First-principles data

PET-OMat-S (machine-learned potential) predicts that Cu2OSe (C2) has a shear modulus (VRH average) of 14.21 GPa, an E_VRH of 40.48 GPa, a ν (Hill average) of 0.424, a polycrystalline P-wave velocity of 4.232 km/s, an aggregate shear-wave velocity V_S of 1.538 km/s and a Debye temperature from elastic constants of 209.3 K. SevenNet-l3i5 (machine-learned potential) gives Mg14AgSb (P-6m2) a shear modulus (VRH average) of 9.22 GPa, an E_VRH of 25.71 GPa, a single-crystal elastic constant C11 of 54.55 GPa, a single-crystal elastic constant C12 of 33.94 GPa, a single-crystal elastic constant C13 of 34.59 GPa and a single-crystal elastic constant C33 of 51.97 GPa. DFT-LDA gives TaNbSb2 (Imm2) (remark: doubtful) a shear modulus (VRH average) of 65.25 GPa, an E_VRH of 171.0 GPa, a ν (Hill average) of 0.310, a polycrystalline P-wave velocity of 4.743 km/s, an aggregate shear-wave velocity V_S of 2.488 km/s and a Debye temperature from elastic constants of 303.3 K. MACE-MPA-0 (machine-learned potential) predicts that Al6N5P (Cm) has a shear modulus (VRH average) of 83.80 GPa, an E_VRH of 214.2 GPa, a ν (Hill average) of 0.278, a hardness (Vickers, empirical estimate) of 12.65 GPa, a polycrystalline P-wave velocity of 9.537 km/s and an aggregate shear-wave velocity V_S of 5.285 km/s. PET-OMat-S (machine-learned potential) predicts that Ba2La2CuO6 (I4/mmm) has a shear modulus (VRH average) of 41.89 GPa, an E_VRH of 107.0 GPa, a single-crystal elastic constant C11 of 161.9 GPa, a single-crystal elastic constant C12 of 40.27 GPa, a single-crystal elastic constant C13 of 48.61 GPa and a single-crystal elastic constant C33 of 124.5 GPa. MACE-MPA-0 (machine-learned potential) gives KScRu2O6 (P4/mmm) a shear modulus (VRH average) of 20.82 GPa, an E_VRH of 60.22 GPa, a single-crystal elastic constant C11 of 232.7 GPa, a single-crystal elastic constant C12 of 145.5 GPa, a single-crystal elastic constant C13 of 146.3 GPa and a single-crystal elastic constant C33 of 386.0 GPa. PET-OMat-S (machine-learned potential) gives MnFe2Co3 (Cmmm) a shear modulus (VRH average) of 88.19 GPa, an E_VRH of 225.4 GPa, a ν (Hill average) of 0.278, a polycrystalline P-wave velocity of 5.928 km/s, an aggregate shear-wave velocity V_S of 3.288 km/s and a Debye temperature from elastic constants of 481.0 K. PET-MAD-S 1.6 (machine-learned potential) predicts that GaAlNAs (Pmm2) has a shear modulus (VRH average) of 59.24 GPa, an E_VRH of 150.1 GPa, a ν (Hill average) of 0.267, a hardness (Vickers, empirical estimate) of 8.945 GPa, a polycrystalline P-wave velocity of 6.233 km/s and an aggregate shear-wave velocity V_S of 3.513 km/s. PET-OMAD-S (machine-learned potential) gives In3AsSb2 (P3m1) a shear modulus (VRH average) of 20.50 GPa, an E_VRH of 53.34 GPa, a single-crystal elastic constant C11 of 72.64 GPa, a single-crystal elastic constant C12 of 33.45 GPa, a single-crystal elastic constant C13 of 25.96 GPa and a single-crystal elastic constant C33 of 85.91 GPa. PET-OMat-S (machine-learned potential) gives Ba3SeTe2 (P3m1) (P3m1 order with 31% unlike pairs) a shear modulus (VRH average) of 15.91 GPa, an E_VRH of 40.50 GPa, a frequency of the highest optical mode at Γ in the computed cell of 144.9 1/cm and an E_rel (reference: P-6m2 ordering, 38% unlike pairs) of -6.637 meV/atom. In the lab, HAlO2 (Pmn21) shows a shear modulus of 145.2 GPa (single crystal, Brillouin scattering). PBE+D3(BJ) predicts that delta-HAlO2 (Pmn2_1) has a shear modulus (VRH average) of 145.1 GPa, an E_VRH of 337.9 GPa and a total energy with respect to the Pnma structure of 21.01 meV/atom. PET-OMAD-S+D3(BJ) (machine-learned potential) gives W4S3Se4Te (Cm) a shear modulus (VRH average) of 48.62 GPa, an E_VRH of 119.7 GPa and a ν (Hill average) of 0.231. PET-OMat-S (machine-learned potential) predicts that Sn4S7Se (R3m) has a shear modulus (VRH average) of 25.43 GPa, an E_VRH of 62.12 GPa, a single-crystal elastic constant C11 of 74.51 GPa, a single-crystal elastic constant C12 of 19.22 GPa, a single-crystal elastic constant C13 of 15.56 GPa and a single-crystal elastic constant C33 of 84.89 GPa. Stillinger-Weber (force field) gives Zn3S2Te (I-4m2) a shear modulus (VRH average) of 29.04 GPa, an E_VRH of 78.65 GPa, a single-crystal elastic constant C11 of 167.5 GPa, a single-crystal elastic constant C12 of 62.30 GPa, a single-crystal elastic constant C13 of 68.28 GPa and a single-crystal elastic constant C33 of 100.4 GPa. MACE-MPA-0 (machine-learned potential) predicts that ZrNbCN (P4/mmm) has a shear modulus (VRH average) of 143.9 GPa, an E_VRH of 370.2 GPa, a single-crystal elastic constant C11 of 514.0 GPa, a single-crystal elastic constant C12 of 265.3 GPa, a single-crystal elastic constant C13 of 144.2 GPa and a single-crystal elastic constant C33 of 484.5 GPa. rigid-ion Morse (force field) predicts that ilmenite-type MgSnO3 (R-3) has a shear modulus (VRH average) of 68.86 GPa, an E_VRH of 179.2 GPa, a single-crystal elastic constant C11 of 286.4 GPa, a single-crystal elastic constant C12 of 115.6 GPa, a single-crystal elastic constant C13 of 84.22 GPa and a single-crystal elastic constant C33 of 225.6 GPa. MACE-MPA-0 (machine-learned potential) predicts that MnFe6Pd (P4/mmm) has a shear modulus (VRH average) of 65.79 GPa, an E_VRH of 172.6 GPa, a single-crystal elastic constant C11 of 268.3 GPa, a single-crystal elastic constant C12 of 54.50 GPa, a single-crystal elastic constant C13 of 136.4 GPa and a single-crystal elastic constant C33 of 184.9 GPa. In experiments on GaP (F-43m), the shear modulus is 56.5 GPa and the Young's modulus is 142 GPa. PW91 gives 2H-GaP a shear modulus (VRH average) of 49.76 GPa, an E_VRH of 122.2 GPa, a single-crystal elastic constant C11 of 143.3 GPa, a single-crystal elastic constant C12 of 43.32 GPa and a single-crystal elastic constant C13 of 31.33 GPa. PET-OMat-S (machine-learned potential) predicts that B2 YRh (Pm-3m) has a shear modulus (VRH average) of 43.59 GPa, an E_VRH of 115.1 GPa, a single-crystal elastic constant C11 of 189.6 GPa, a single-crystal elastic constant C12 of 65.04 GPa, a single-crystal elastic constant C44 of 34.22 GPa and a ν (Hill average) of 0.320. r2SCAN+D3(BJ) gives Mg2AsCl (P3m1) a shear modulus (VRH average) of 12.67 GPa, an E_VRH of 35.05 GPa, a single-crystal elastic constant C11 of 88.28 GPa, a single-crystal elastic constant C12 of 39.96 GPa and a single-crystal elastic constant C13 of 24.03 GPa. In experiments on Sn3N4 (γ, spinel, Fd-3m), the shear modulus is 64 GPa (nanoindentation). DFT (PBEsol) gives β-Sn3N4 (P6_3/m) a shear modulus (VRH average) of 31.36 GPa, an E_VRH of 86.24 GPa, a single-crystal elastic constant C11 of 142.9 GPa, a single-crystal elastic constant C12 of 108.9 GPa, a single-crystal elastic constant C13 of 71.47 GPa and a single-crystal elastic constant C33 of 257.3 GPa. rigid-ion Morse (force field) predicts that SnSiO4 (P2_1) (remark: doubtful: it relaxed to a cell whose proportions differ from the given one's by over 8%) has a shear modulus (VRH average) of 30.23 GPa, an E_VRH of 63.00 GPa, a ν (Hill average) of 0.042, a polycrystalline P-wave velocity of 3.966 km/s, an aggregate shear-wave velocity V_S of 2.742 km/s and a Debye temperature from elastic constants of 364.1 K. DFT (PBE) predicts that PdTe2 (Pa-3) (remark: doubtful: the k-mesh, or the interpolation on it, may be too coarse) has a shear modulus (VRH average) of 25.14 GPa, an E_VRH of 67.86 GPa, a single-crystal elastic constant C11 of 109.0 GPa, a single-crystal elastic constant C12 of 58.33 GPa, a single-crystal elastic constant C44 of 25.02 GPa and a ν (Hill average) of 0.350. SevenNet-l3i5 (machine-learned potential) gives CdMnSeTe (Cm) a shear modulus (VRH average) of 11.53 GPa and an E_VRH of 31.70 GPa.